Simulation summary

Pt2B [P6_3/mmc], shear strain of +3.38% between the [0001] and [11-20] directions / rev-vdW-DF2 (remark: without LO-TO splitting) / highest zone-center phonon frequency: 529 cm-1
B4N2AsP [Pm], at 3 GPa / r2SCAN meta-GGA (remark: without LO-TO splitting) / highest zone-center phonon frequency: 1018 cm-1
BiVO4 [C2/m] / HSE06 hybrid DFT (remark: without LO-TO splitting) / highest zone-center phonon frequency: 935 cm-1; vs measured: BiVO4 (monoclinic scheelite (clinobisvanite), C2/c): highest zone-centre phonon = 826 cm⁻¹ (powder, Raman spectroscopy)
SnSbAsO6 [P312] / DFT (PBEsol) (remark: without LO-TO splitting) / highest zone-center phonon frequency: 649 cm-1
MgAuCuGa [F-43m] / DFT (PBEsol) (remark: without LO-TO splitting) / highest zone-center phonon frequency: 264 cm-1
MgSc2Ti [P4/mmm] / HSE06 hybrid DFT (remark: without LO-TO splitting) / highest zone-center phonon frequency: 265 cm-1
HgZn4Te5 [I-4m2], at 4 GPa / DFT (PBEsol) (remark: without LO-TO splitting) / highest zone-center phonon frequency: 212 cm-1
InYTe2 [R3m], on the lattice of InBiTe2 / DFT (PBEsol) (remark: without LO-TO splitting) / highest zone-center phonon frequency: 168 cm-1
RbLiWO4 [I-4], ε_[001] = -3.6%, uniaxial / PET-OMAD-S (machine-learned potential) (remark: without LO-TO splitting) / highest zone-center phonon frequency: 938 cm-1
RbLi2As [R-3m] / DFT-LDA (remark: without LO-TO splitting) / highest zone-center phonon frequency: 444 cm-1
Pb2Zn2S3Te [R3m], constrained to the Cd2Zn2S3Te lattice / DFT (PBEsol) (remark: without LO-TO splitting) / highest zone-center phonon frequency: 369 cm-1
Ge2Sn4SiC [Amm2] / HSE06 hybrid DFT (remark: without LO-TO splitting) / highest zone-center phonon frequency: 516 cm-1
CdAl2S4 [P-42m] / HSE06 hybrid DFT (remark: without LO-TO splitting) / highest zone-center phonon frequency: 483 cm-1; vs measured: CdAl2S4 (I-4): highest zone-centre phonon = 449 cm⁻¹ (single crystal, Raman scattering)
InGa2AlAs4 [Pmm2], +1.6% (001) biaxial strain, out-of-plane dimension fixed / HSE06 hybrid DFT (remark: without LO-TO splitting) / highest zone-center phonon frequency: 362 cm-1
MnCo [Pmma], at 8 GPa / DFT (PBEsol) (remark: without LO-TO splitting) / highest zone-center phonon frequency: 342 cm-1
Zn3Sn2SiP6 [C2] / r2SCAN meta-GGA (remark: without LO-TO splitting) / highest zone-center phonon frequency: 470 cm-1